Calculated properties

Measurements on SrV10O15 (Cmce) find a volume of 10.29 Å³/atom (diffraction). With MACE-MPA-0 (machine-learned potential), we obtain for SrV10O15 [Cmce] (remark: doubtful: it relaxed to a cell whose proportions differ from the given one's by over 8%) an average volume per atom of 11.4 Å³/atom.
With revTPSS, we obtain for YLuAl2O6 [P-3m1] (+2% uniaxial strain along [1-100]) an average volume per atom of 11.5 Å³/atom.
Calculations on trigonal RbTlAg2Te2 [P-3m1, No. 164] (ordering with P-3m1 symmetry, 25% of pairs unlike) with PBEsol yield an average volume per atom of 30.7 Å³/atom.
With SCAN+rVV10, we obtain for ZrHg2Sb [I-4m2] (-2.4% biaxial strain in the (001) plane) an average volume per atom of 21.3 Å³/atom.
With PET-MAD-S 1.6 (machine-learned potential), we obtain for Ti8Al4CN3 [P-3m1] (-2% uniaxial strain along [1-100]) an average volume per atom of 13.2 Å³/atom.
With PET-MAD-S 1.6+D3(BJ) (machine-learned potential), we obtain for tetragonal RuIn3 [P42/mnm, No. 136] an average volume per atom of 22.0 Å³/atom.
Calculations on triclinic Zn4Si3GeO12 [P-1, No. 2] (2.5 GPa) with PBEsol yield an average volume per atom of 8.5 Å³/atom.
Calculations on Sn3GeTe4 [P2/c] (+3% uniaxial strain along [001]) with PBEsol yield an average volume per atom of 29.8 Å³/atom.
With MACE-MPA-0 (machine-learned potential), we obtain for rhombohedral Sc4NiPt2Pd [R-3m, No. 166] an average volume per atom of 17.5 Å³/atom.
Calculations on Pb2SeS3 [Cmmm] with HSE06 yield an average volume per atom of 24.5 Å³/atom.
With r2SCAN, we obtain for NaCa2Ga4 [Immm] (-0.75% biaxial strain in the (100) plane) an average volume per atom of 23.7 Å³/atom.
Calculations on cubic Hg4STe3 [P-43m, No. 215] (+0.75% (001) biaxial strain) with SevenNet-l3i5+D3(BJ) (machine-learned potential) yield an average volume per atom of 32.9 Å³/atom.